ferroelectric orthorhombic hafnium(IV) oxide, (100) surface, 10.5 Å thick film by HSE06@PBE -> electron affinity χ 2.38 eV [measured: HfO2 (phase not stated): electron affinity 2.5 eV]
titanium monosulphide in P-6m2, #187, (11-20) surface, 6.5 Å thick film by BLYP -> electron affinity χ 3.59 eV
In<sub>6</sub>Te<sub>2</sub>SSe<sub>3</sub>, isolated sheet by PBE+D3(BJ) (remark: doubtful) -> electron affinity χ 4.31 eV
chalcopyrite CuInSe2 in I-42d, (110) surface, 8.2 Å film by GGA-PBEsol -> electron affinity χ 4.39 eV [measured: CuInSe2 (chalcopyrite, I-42d): electron affinity 4.58 eV (300 K)]
ZnCdTe<sub>2</sub> in P3m1, #156, (11-20) surface, 8.8 Å thick film by PBE+D4 -> electron affinity χ 3.59 eV
AlGaNP in R3m, #160, (11-20) surface, 5.3 Å thick film by DFT-LDA -> electron affinity χ 4.78 eV
In<sub>3</sub>Te<sub>2</sub>S, isolated sheet by HSE06@PBE (remark: doubtful) -> electron affinity χ 4.11 eV
chalcopyrite zinc tin antimonide, (110) surface, 8.9 Å thick film by GGA-PBEsol -> electron affinity χ 4.48 eV
SnSb<sub>2</sub>Se<sub>2</sub>Te<sub>2</sub> in R3m, #160, isolated sheet, 2-layer slab by DFT-LDA (remark: doubtful) -> electron affinity χ 5.16 eV
InAuTe<sub>2</sub> in P3m1, #156, (11-20) surface, 9.1 Å thick film by DFT-LDA -> electron affinity χ 4.27 eV
HfSSe in P2/m, #10, isolated sheet, layer count 1 by GGA-PBEsol -> electron affinity χ 5.24 eV
cubic cadmium monosulfide in F-43m, #216, (110) surface, 8.4 Å thick film by HSE06@PBE -> electron affinity χ 4.14 eV [measured: CdS (P63mc): electron affinity 4.5 eV]
LiO<sub>4</sub>Br, S substitutional on Br in a sheet, 1 out of 4 by GGA-PBE -> electron affinity χ 7.95 eV
cubic zinc monoselenide, (110) surface, 11.9 Å thick film by GGA-PBEsol -> electron affinity χ 3.96 eV [measured: electron affinity 4.12 eV ((110) face, photoemission ionisation energy minus band gap)]
rhombohedral diantimony triselenide, isolated sheet, 2-layer slab by PBEsol+D3(BJ) -> electron affinity χ 5.01 eV [measured: Sb2Se3 (Pnma): electron affinity 4.15 eV]
I-Cu2WS4 in I-42m, sheet, 2 layers by DFT-LDA -> electron affinity χ 4.39 eV
BiSbTe<sub>3</sub> in P2/m, #10, isolated sheet, layer count 1 by PBE+D3 -> electron affinity χ 4.09 eV
AlNaSi in P4/nmm, #129, (100) surface, 4.1 Å thick film by DFT-LDA -> electron affinity χ 3.08 eV
ordered Mg0.5Cd0.5ClBr in Cm, no. 8, free-standing 2D crystal, 2 layers by PBEsol+D3(BJ) (remark: doubtful) -> electron affinity χ 3.88 eV
TiSi<sub>2</sub>O<sub>6</sub> in C2/c, #15, (001) surface, 5.0 Å thick film by GGA-PBEsol -> electron affinity χ 6.66 eV
indium oxide chloride in Pmmn, #59, isolated sheet, 2-layer slab by PBEsol+D3 -> electron affinity χ 5.20 eV
Al<sub>2</sub>GaInP<sub>4</sub> in Cm, #8, (010) surface, 7.9 Å thick film by r2SCAN meta-GGA -> electron affinity χ 4.15 eV
potassium fluoride in Fm-3m, #225, (001) surface, 13.6 Å thick film by PBE+D3(BJ) -> electron affinity χ 0.80 eV
orthorhombic ZnSb in Pbca, (010) surface, 11.7 Å film by HSE06@PBE -> electron affinity χ 3.92 eV
hafnium zirconate in Pmmn, #59, (100) surface, 5.4 Å thick film by GGA-PBEsol -> electron affinity χ 2.17 eV
zinc-blende indium monoantimonide in F-43m, #216, (110) surface, 11.5 Å thick film by GGA-PBEsol -> electron affinity χ 3.97 eV [measured: electron affinity 4.59 eV (single crystal, (110) face, photoelectric threshold minus gap)]
BiSbSTe2, As substituting for Te (next to 3 Sb) in a sheet, 7.14% As by HSE06 hybrid DFT (remark: doubtful: the k-mesh, or the interpolation on it, may be too coarse) -> electron affinity χ 5.39 eV
orthorhombic germanium(II) sulfide in Pnma, #62, isolated sheet, layer count 1 by DFT-LDA -> electron affinity χ 3.66 eV [measured: GeS (Pnma): electron affinity 4.11 eV (photoemission ionisation energy minus band gap)]
diamond-cubic germanium, (111) surface, H-passivated thin film, t = 16.6 Å by HSE03 -> electron affinity χ 3.95 eV
rock-salt lead monoselenide, (001) surface, 18.3 Å thick film by RPBE -> electron affinity χ 3.45 eV [measured: PbSe (Fm-3m): electron affinity 4.2 eV]
MoWTe<sub>4</sub> in Cm, #8, isolated sheet, 2-layer slab by r2SCAN+rVV10 (remark: doubtful) -> electron affinity χ 3.88 eV
bismuth selenide iodide in Pnma, #62, (010) surface, 4.2 Å thick film by GGA-PBEsol -> electron affinity χ 3.98 eV [measured: BiSeI (Pnma): electron affinity 4.1 eV (film, UPS ionisation energy minus the measured optical gap)]